β-H₂NiO₂ ((0001) biaxial strain, ε = +1.5%) was studied in r2SCAN+rVV10, where its maximum spin magnetic moment on a single atom equals 1.690 μ_B, its elastic strain energy equals 2.301 meV per atom and its mean in-plane stress σ∥ (positive = tensile) equals 3.600 GPa. In experiments on unstrained H2NiO2 (beta, brucite type, P-3m1), the ordered moment is 2 μB (powder, for Ni, neutron diffraction).
rhombohedral Cr₃Nb₃Si₂ [R32] was studied in GGA-PBEsol, where its mean atomic volume equals 14 Å³ per atom.
Within SevenNet-l3i5+D3(BJ) (machine-learned potential), hexagonal BBaCl₂GaO₃ [P6₃/m] is found to have a mean atomic volume of 17 Å³ per atom.
Within rev-vdW-DF2, orthorhombic ordered W₀.₂₅Mo₀.₇₅Te₂ [Imm2] (+1.2% strain applied along the [010] axis) is found to have an elastic strain energy of 0.394 meV per atom and a uniaxial tensile stress (negative in compression) of 0.489 GPa.
Within GGA-PBE, a sheet of ReMoTe4 is found to have a density of states N(E) averaged over approximately EF ± 0.2 eV of 0.365 states/eV per atom.
cubic Ca₂MnO₆Ti [Fm-3m] was studied in r²SCAN (remark: not the ground state), where its directional harmonic mean hole mass ⟨1/mh*⟩⁻¹ equals 1.109 m0 and its maximum spin magnetic moment on a single atom equals 2.693 μ_B.
cubic BSc₃Sn [Pm-3m] (-2% strain applied along the [111] axis) was studied in GGA-PBE, where its lowest optical phonon frequency at Γ (imaginary shown as negative) equals 122.6 1/cm.
Within AM05, orthorhombic CoNbRu [Imma] (remark: doubtful: it includes the strain energy of another functional's geometry) is found to have an enthalpy of formation of -0.1 eV per atom.
HfTiGe2Si2 [F222] (+2.4% biaxial strain in the (001) plane) was studied in PET-OMAD-S (machine-learned potential), where its elastic strain energy equals 13.21 meV per atom and its mean in-plane stress σ∥ (positive = tensile) equals 5.384 GPa.
tetragonal O₂Ti [P4₂/nmc] was studied in GGA-PBE, where its calculated band-gap energy equals 2.4 eV. Measurements on O2Ti (anatase, I41/amd) find a band gap of 3.23 eV.
trigonal Co₂Ge₆Ni [P-3m1] was studied in GGA-PBE, where its mean atomic volume equals 15 Å³ per atom.
Within SevenNet-l3i5 (machine-learned potential), a 2D slab of AsGeSe (εyy = +2%, other strain components zero, y in-plane and ⊥ shortest lattice vector) is found to have a lowest optical phonon frequency at Γ (imaginary shown as negative) of 20.29 1/cm.
Within PBEsol0, rhombohedral ordered CdSe₀.₅Te₀.₅ [R3m] is found to have a calculated lowest direct band-gap energy E_dir of 1.676 eV.
SiSn [Pmma] (-2.4% biaxial strain in the (001) plane, other dimensions held) was studied in PET-MAD-S 1.6 (machine-learned potential) (remark: without LO-TO splitting), where its maximum zone-center phonon frequency (no LO-TO splitting) equals 467 1/cm.
Within GGA-PBE, SrTiO3 [Amm2] is found to have an enthalpy of formation of -3.1 eV per atom. Measurements on SrTiO3 (Pm-3m) find a formation enthalpy of -1680.7 kJ/mol, or -3.4839 eV/atom (298 K).
cubic Laves phase HfZn₂ was studied in rev-vdW-DF2, where its mean atomic volume equals 16 Å³ per atom. In the lab, it shows a volume of 16.34 Å³/atom (diffraction).
Within GGA-PBE, monoclinic CoNi₂Ru [Cc] (-2.4% strain applied along the [100] axis) is found to have a density of states N(E) averaged over approximately EF ± 0.2 eV of 1.463 states/eV per atom, a spin polarization near the Fermi level of -31.62 %, a maximum spin magnetic moment on a single atom of 1.593 μ_B, an elastic strain energy of 6.756 meV per atom and a uniaxial tensile stress (negative in compression) of -7.687 GPa.
Within PET-OMat-S (machine-learned potential), C15 Al₂Y is found to have an enthalpy of formation of -0.5 eV per atom. In the lab, it shows a formation enthalpy of -160 kJ/mol (give or take 0.026, at 298 K, by high-temperature Calvet calorimetry).
rhombohedral ordered K₀.₅Na₀.₅I [R-3m] was studied in GGA-PBEsol, where its cell parameter a equals 4.714 Å, its c equals 23.40 Å, its mass density equals 3.495 g/cm3, its average nearest-neighbor distance ⟨dNN⟩ equals 3.296 Å, its shortest bond length from Na to its first coordination sphere equals 3.241 Å and its longest Na bond length in the first coordination shell equals 3.241 Å.
Within PET-MAD-S 1.6 (machine-learned potential), monoclinic O₂Si [C2/c] (+1.6% strain applied along the [001] axis) is found to have a mean atomic volume of 15 Å³ per atom. In experiments on unstrained O2Si (C2/c), the volume is 17.22 Å³/atom (diffraction).
4H-Ag [P63/mmc] (started as P63/mmc) was studied in PET-OMAD-S (machine-learned potential), where its mean atomic volume equals 17 Å³ per atom. When Ag (P63/mmc) is measured, the volume is 18.04 Å³/atom (diffraction).
Within vdW-DF-cx, trigonal ordered W₀.₅Mo₀.₅S₂ [P-3m1] is found to have a calculated lowest direct band-gap energy E_dir of 1.541 eV. As measured, W0.5Mo0.5S2 (alloy, P63/mmc) has a smallest direct gap of 1.86 eV (300 K, A exciton transition energy, exciton binding not added).
Within PET-OMat-S (machine-learned potential), orthorhombic MnSeTe₃Zn₃ [Amm2] is found to have an enthalpy of formation of -0.4 eV per atom.
HfTi3O8 [C222] (+2.25% uniaxial strain along [100], other dimensions held) was studied in HSE, where its calculated lowest direct band-gap energy E_dir equals 3.683 eV.